First-principles data

Formula  Space group  Functional  Average volume per atom [Å3/atom]  measured
BiB2O4(OH)  P3_1, #144  r2SCAN  10  -
SrCa3Pb2  Pmc21  r2SCAN  34  -
SrPtSn  Pnma  r2SCAN  24  volume = 23.97 Å³/atom (diffraction)
Na3Mn2SbS6  C2/m  r2SCAN  20  -